| Compound | Symmetry | Theory | Result | lab value |
|---|---|---|---|---|
| PbNb(BF4)F6 | P1 | r2SCAN+rVV10 | average volume per atom 14.3 Å³ per atom | - |
| K5Ag2Se2Cl3 | I4/mmm | rev-vdW-DF2 | magnetic moment per atom 0.00 μB/atom | - |
| Lu3Ir2Ge3 | Cmcm | DFT (PBE) | average volume per atom 19.4 Å³ per atom | volume = 19.00 Å³/atom (diffraction) |
| AgBaYTe3 | Cmcm | r2SCAN+rVV10 | computed minimum direct energy gap 1.33 eV | - |
| Lu7Ni2 | C2/c | DFT (PBE) | crystallographic density D_x 10.02 g/cc; decomposition energy (negative if stable) 10 meV/atom; cohesive energy (E_coh) 4.53 eV/atom; electronic DOS g(E_F) 1.18 per eV per atom | - |
| AgCd2GaS4 | Pmn21 | r2SCAN+rVV10 | heat of formation -0.70 eV/atom | - |
| cesium nickel rhodium oxide (Cs2NiRhO6) | C2/c | r2SCAN+U | heat of formation -1.10 eV/atom | - |
| sodium scandium bromide (Na3ScBr6) | P2_1/c | HSE06 hybrid DFT | computed E_g 4.58 eV | - |